How well do first-principles methods describe NaInS2 (R-3m)?

Lattice constant c
- calculated, GGA-PBEsol: 19.89 Å
- calculated, r²SCAN: 19.86 Å
- calculated, GGA-PBE: 20.11 Å
- lab: 19.89 Å (α-NaFeO2 type, X-ray diffraction)

Lattice constant a
- calculated, GGA-PBEsol: 3.8 Å
- calculated, r²SCAN: 3.82 Å
- calculated, GGA-PBE: 3.85 Å
- lab: 3.803 Å (powder, X-ray diffraction)

Volume
- calculated, optB88-vdW: 21.57 Å³/atom
- calculated, r²SCAN+D4: 20.71 Å³/atom
- calculated, r²SCAN+rVV10: 20.66 Å³/atom
- calculated, LDA: 19.99 Å³/atom
- calculated, LAK: 21.27 Å³/atom
- calculated, AM05: 21.3 Å³/atom
- calculated, GGA-PBEsol: 20.73 Å³/atom
- calculated, HSE: 20.97 Å³/atom
- calculated, GGA-PBE: 21.51 Å³/atom
- calculated, r²SCAN: 20.98 Å³/atom
- calculated, SevenNet-l3i5 (machine-learned potential): 21.61 Å³/atom
- calculated, PET-OMAD-S (machine-learned potential): 20.77 Å³/atom
- calculated, r²SCANh: 20.83 Å³/atom
- calculated, PBEsol+D3(BJ): 19.76 Å³/atom
- lab: 20.76 Å³/atom (diffraction)

Band gap
- calculated, GW (G0W0@PBE): 2.93 eV
- calculated, GLLB-SC: 3.44 eV
- calculated, LDA: 1.66 eV
- calculated, r²SCAN: 2.31 eV
- calculated, QSGW with the vertex: 3.46 eV
- calculated, G0W0 with spin-orbit coupling: 3.30 eV
- calculated, HSE: 2.81 eV
- calculated, mBJ: 3.20 eV
- calculated, optB88-vdW: 1.70 eV
- calculated, PW91: 1.87 eV
- calculated, GW (G0W0@r²SCAN): 3.28 eV
- calculated, GGA-PBEsol: 1.79 eV
- calculated, GGA-PBE: 1.83 eV
- calculated, HSE06+D3: 2.88 eV
- lab: 2.3 eV